DFT-PBEsol run on NaCu2 (Fd-3m, no. 227), substitutional Zn impurity at the Cu site, substituted fraction x = 1/16 finished: energy of substitution = -0.37 eV
PET-MAD-S 1.6 (machine-learned potential) run on GaAl2Sb2As (Imm2, no. 44) finished: atomic volume = 27.1 Å^3/atom
PBE+D3 run on SrCa3O4(010) (C2/m, no. 12), film thickness 5.2 Å finished: electron affinity χ = 1.74 eV
PET-OMAD-S (machine-learned potential) run on TaSiAs (P4/nmm, no. 129) finished: atomic volume = 15.8 Å^3/atom; vs observed: volume 16.03 Å³/atom (diffraction)
GFN1-xTB (tight binding) run on B2PN (P-4m2, no. 115), substitutional C impurity at the P site, substituted fraction x = 1/8 finished: theoretical maximum bandgap in the neighbourhood of the Fermi energy = 2.787 eV, theoretical HOMO-LUMO energy gap ΔE_HL = 0.000 eV
DFT-PBE run on half-Heusler MnCoSb (F-43m), Cu substituting for Co, 1 in 8 (remark: doubtful: the average over energy may be far from the value at the Fermi level itself, and can even change the other way) finished: spin polarisation near the Fermi level = 66.50 %
RPBE run on tungsten trisulfide (Imma, no. 74), neutral Li interstitial, supercell size: 32 atoms finished: electronic density of states near the Fermi level (within about 0.4 eV) = 0.492 states/eV per atom
LDA (VWN) run on arsenic triiodide (R-3, no. 148) finished: conduction-band effective mass = 0.45 m_0
r2SCAN+rVV10 run on tantalum ditelluride (R-3m, no. 166), freestanding sheet, 3 ML finished: electronic density of states near the Fermi level (within about 0.2 eV) = 0.587 states/eV per atom
DFT-PBEsol run on gallium bismuthide(001) (P4/nmm, no. 129), film thickness 4.7 Å (remark: doubtful) finished: electronic density of states near the Fermi level (within about 0.2 eV) = 0.377 states/eV per atom
DFT-PBEsol run on cuprostibite (dicopper antimonide), (100) surface, film thickness 4.0 Å finished: electron work function = 4.85 eV
DFT-PBEsol run on Sc2Ni2SnTe(11-20) (R3m, no. 160), film thickness 8.6 Å finished: electron affinity χ = 3.86 eV
DFT-PBE run on CdZnO2 (P3m1), (11-20) surface, 5.2 Å film finished: ionization potential (IP) = 5.80 eV
DFT-PBEsol run on RbCd4As3 (R-3m), (11-20) surface, 8.9 Å film finished: mean distance to the closest neighbouring atom = 2.742 angstrom, slab thickness between the outermost nuclei = 7.307 angstrom, minimum atomic pair distance r_min = 2.567 angstrom
DFT (LDA) run on chalcopyrite CdGeAs2 (I-42d), (110) surface, 12.6 Å film finished: electron affinity χ = 4.42 eV
DFT-PBE run on W2Ni3Si (P63/mmc), (10-10) surface, 4.1 Å film finished: mean distance to the closest neighbouring atom = 2.361 angstrom, slab thickness between the outermost nuclei = 2.665 angstrom, minimum atomic pair distance r_min = 2.310 angstrom